[SevenNet-0 (machine-learned potential)] AsBaBrCa in #166: volume = 35.7 Å³/atom
[r2SCAN] AgAlSiTe4 in I-4, +1.6% uniaxial strain along [001]: mean electron effective mass = 0.50 m_e
[r2SCAN] LaMn2Sn2 in #139 (remark: not the ground state): formation energy = -0.48 eV/atom
[HSE06] body-centered cubic Y, 2 GPa: volume = 32.7 Å³/atom; vs measured: Y (P63/mmc) at ambient pressure: volume 33.01 Å³/atom (diffraction)
[PBEsol] NpP in #225: density = 10.68 g/cm³, mean distance to the nearest neighbour = 2.752 Å, lattice constant a = 5.503 Å, mean distance from the P site to its 6 nearest neighbours = 2.752 Å; vs measured: a = 5.61 Å (NaCl type)
[rev-vdW-DF2] ordered MoS0.75Se0.25Te in #156, (0001)-plane biaxial strain: +3%: volume = 22.6 Å³/atom
[HSE12] t-HfO2, under uniaxial strain of +1.6% in the [110] direction, other dimensions fixed: calculated band gap = 6.74 eV; vs measured: unstrained HfO2 (amorphous): band gap 5.7 eV (electron energy loss spectroscopy)
[r2SCAN] Ag2Au4Y in #139, (001)-plane biaxial strain: -2%: strain normal to the (001) plane = 2.046 %
[PBEsol] InMn4Zr in #216, moments aligned in the same direction: density of states within about 0.2 eV of the Fermi level = 1.310 states/eV per atom, spin polarisation near the Fermi level = 45.26 %, largest spin moment on one atom = 0.577 μB
[PET-MAD-S 1.6+D3(BJ) (machine-learned potential)] C4H4GaI3N2 in #2, 6 GPa (remark: without LO-TO splitting): highest zone-center phonon frequency = 3238 cm-1
[PBEsol] N2NbRuZr in #160, uniaxial strain ∥ [0001]: -3%: density of states within about 0.2 eV of the Fermi level = 0.635 states/eV per atom, energy relative to the unstrained cell = 12.24 meV/atom, uniaxial stress, positive in tension = -10.17 GPa
[r2SCAN] Ge3Ti4V in #140, uniaxial strain ∥ [110]: -2.4%: volume = 15.2 Å³/atom
[r2SCAN] Al2Te3 in #109: volume = 35.9 Å³/atom
[HSEsol] S6Se2VW3 in #156: largest spin moment on one atom = 1.101 μB
[PBEsol+D3] Al6SSe5 in #156, ε_biax = +3% in the (0001) plane, all other strains zero: hole mass (harmonic mean over directions) = 0.626 m_e
[PET-OMat-S (machine-learned potential)] ordered Hg0.125Zn0.875S0.75Se0.25 in #156: lowest optical phonon at the zone centre (negative if imaginary) = 24.15 cm⁻¹